{"compound": "GdAuIn", "space_group": "P-62m", "method": "DFT (r2SCAN)", "mean atomic volume [Å^3/atom]": 23.3, "observed": "volume 22.68 Å³/atom (diffraction)"}
{"compound": "Rh2In5", "space_group": "C2/m", "method": "DFT (r2SCAN)", "mean atomic volume [Å^3/atom]": 20.4}